Al3ZnAs3S in Pmn2_1, start: r²SCAN / G0W0 from r2SCAN / smallest vertical quasi-particle gap at the G₀W₀ level with an r²SCAN reference: 2.83 eV / G₀W₀/r²SCAN gap difference Eg(direct) − Eg(fundamental): 0.00 eV
NiHo2Ge6 in Amm2 / r2SCAN meta-GGA / cell volume per atom: 18.8 Å^3/atom
InNaSb2 in Aem2 / r2SCAN+rVV10 / volumetric mass density: 5.15 g/cm^3 / formation energy ΔEcp relative to the most competing phases: 72 meV atom⁻¹ / cohesive energy of the solid: 2.58 eV atom⁻¹ / D(EF): 0.05 per eV per atom
InCu2LuTe4 in I-4 / r2SCAN meta-GGA / shear modulus G: 14 GPa / Young modulus: 38 GPa
Zn5Ba in P6/mmm / r2SCAN meta-GGA / total magnetic moment per atom: 0.00 μ_B/atom
Si7Se12S2 in I-4, gap: HSE06, wavelength: 193, period: 100, width: 30, height: 150 / Meep, on r2SCAN with the gap of HSE06 / wire-grid PER at 193 nm: 46.5 dB / transmittance of the wire-grid polariser at a wavelength of 193 nm: 27 %
SnO in Pmn21 / r2SCAN+rVV10 / volumetric mass density: 5.88 g/cm^3 / formation energy ΔEcp relative to the most competing phases: 130 meV atom⁻¹ / cohesive energy of the solid: 4.49 eV atom⁻¹; vs experimental value: SnO (tetragonal, P4/nmm): density = 6.446 g/cm³, cohesive energy = 4.3188 eV per atom (0 K)
mcconnellite (cuprous chromite) / r2SCAN+U / total magnetic moment per atom: 0.00 μ_B/atom
ThBa2Te4 (201) in Pbam / r2SCAN+rVV10 / VBM depth below vacuum: 4.63 eV
W2MgO6 in P4_2/mnm / r2SCAN meta-GGA / volumetric mass density: 8.28 g/cm^3 / formation energy ΔEcp relative to the most competing phases: 55 meV atom⁻¹ / cohesive energy of the solid: 6.27 eV atom⁻¹
Pt3Cu2In3 in Cmcm / r2SCAN meta-GGA / total magnetic moment per atom: 0.00 μ_B/atom
Sr3TlGa4Al3Ge16 in P-43n / r2SCAN meta-GGA / cell volume per atom: 23.1 Å^3/atom
BiHf2S (10-13) in P6_3/mmc / r2SCAN meta-GGA / electron work function: 3.90 eV
ZnRh8Si3 in Pm, spin-orbit: if heavy / phonons alone in r2SCAN, at 300 K / resistivity due to electron-phonon scattering at 300 K: 55.48 uOhm cm / electron λ_mfp(300 K): 3.4 nm
Na2MoO4 (sodium molybdate) in Fd-3m, (100) surface plane / r2SCAN meta-GGA / VBM depth below vacuum: 6.70 eV
CdSe (cadmium selenide) in P4_2/mnm, temperature: 300 / Boltzmann equation in PET-MAD, on a structure that the potential relaxed and DFT didn't / Tr(κL)/3 at 300 K (BTE, ML interatomic potential): 2.42 W/(m·K) / BTE-calculated κ_latt in the direction of easiest heat flow at 300 K (ML interatomic potential): 2.94 W/(m·K) / lattice contribution to the thermal conductivity at 300 K, minimized over direction (Boltzmann equation, ML interatomic potential): 2.17 W/(m·K) / ratio of κL along the most conductive direction to that along the least conductive at 300 K (Boltzmann transport, ML interatomic potential): 1.35 / κL,avg (300 K, isotopically pure, BTE, MLIP): 2.45 W/(m·K) / avg. phonon linewidth/frequency (300 K, BTE, ML potential): 3.71 %; vs experimental value: CdSe (P63mc): thermal conductivity = 0.063 W/(cm K) (300 K)
Zn4YCa in Immm / r2SCAN meta-GGA / ΔHf: -0.37 eV atom⁻¹
MgThSbN in P4/nmm, temperature: 300 / r2SCAN meta-GGA / LTC in the direction of easiest heat flow at 300 K from the phonon Boltzmann equation at the r2SCAN level: 9.46 W/(m·K) / average lattice thermal conductivity κL at 300 K without isotope scattering (Boltzmann transport equation, r2SCAN): 7.37 W/(m·K) / four-phonon (4ph) share of scattering among the phonons responsible for heat transport at 300 K from the Peierls–Boltzmann equation in r2SCAN: 7.4 % / cutoff MFP giving half of the total lattice thermal conductivity at 300 K by the BTE with the r2SCAN meta-GGA: 26.8 nm / κL along a at 300 K (BTE, r2SCAN): 9.46 W/(m·K) / κph(300 K) parallel to b from the Peierls–Boltzmann equation at the r²SCAN level: 9.46 W/(m·K)
ZnTa2O6 (zinc tantalate) in Pbcn / r2SCANh / cell volume per atom: 11.2 Å^3/atom; vs experimental value: volume = 11.32 Å³/atom (diffraction)
TiAlO3 in C2 / r2SCAN+U / shear modulus G: 106 GPa / Young modulus: 273 GPa
rock-salt scandium monoselenide in Fm-3m / r2SCAN meta-GGA / smallest eigenvalue of the plasma frequency tensor: 6.01 eV / ωp,mid/ωp,max (principal values): 1 / flat-surface absorptance averaged over the solar spectrum: 36 % / T_vis (daylight, 10 nm thick film): 80 % / plasmonic FOM (−Re ε/Im ε) at 633 nm: 1.52 / reflectance (633 nm): 64 %
NbTe2 (niobium ditelluride) in C2/m / r2SCAN meta-GGA / bulk modulus B0: 37 GPa
Li2Se2 (lithium diselenide) in P6_3/mmc / r2SCAN+D4 / ΔHf: -1.01 eV atom⁻¹
SnHgCs2Se2S2 in C2/c / r2SCAN meta-GGA / volumetric mass density: 4.84 g/cm^3 / formation energy ΔEcp relative to the most competing phases: 9 meV atom⁻¹ / cohesive energy of the solid: 2.92 eV atom⁻¹
α-strontium metatantalate / G0W0 from r2SCAN, with spin-orbit coupling where it matters, at 300 K / G0W0 electron density-of-states effective mass: 1.41 m0
GaBa2N2 (110) in I4/mmm / r2SCAN+rVV10 (remark: perhaps lowered by a distortion) / surface energy per unit area: 0.51 J/m^2
Ni2Y3B6 in Immm / PBEsol with the coupling to phonons / Sommerfeld coefficient: 13.70 mJ/(mol K²)
V2SiO5 in P-1 / r2SCAN+U / cell volume per atom: 10.4 Å^3/atom
V3Ni2CuCa2O12 in C2/c / r2SCAN+U / ΔHf: -2.31 eV atom⁻¹
AlCdSbSe in Pmn2_1 / HSE06 hybrid DFT / computed minimum direct band gap: 1.48 eV
Bi2MgTiO6 (bismuth magnesium titanate) in R3 / HSE06 hybrid DFT (remark: without LO-TO splitting) / ω_max(Γ): 721 cm-1
IrRh3Sc4 (111) in Im-3m / r2SCAN meta-GGA / surface energy per unit area: 2.13 J/m^2